- monoclinic Cs₂InO₄Tl [No. 10]: TASK CBM effective mass 0.38 m_0
- Hf2V3Cr [R-3m]: HSE06 N(E) within ~0.2 eV of E_F 0.715 states/eV per atom
- SnZnTe2 [P3m1]: r2SCAN+rVV10 calculated band gap E_g 0.3 eV
- trigonal CdTe₆Zn₅ [No. 156]: r²SCAN ρ 5.623 g/cc, avg. NN distance r_NN 2.664 Å, cell parameter a 4.358 Å, unit-cell parameter c 21.64 Å, average Te-site bond length (4 nearest neighbors) 2.682 Å
- orthorhombic Li₃NbO₉Ta₂ [No. 65]: r2SCANh calculated band gap E_g 3.3 eV
- tetragonal Ca₂La₂Ru [No. 123]: vdW-DF-C09 N(E) within ~0.2 eV of E_F 0.919 states/eV per atom
- cubic magnesium telluride [No. 216]: LC-ωPBE calculated band gap E_g 7.8 eV; vs experimental value: band gap 3.6 eV
- rhombohedral Hf₂PtW₃ [No. 166]: mBEEF E_f -0.3 eV atom⁻¹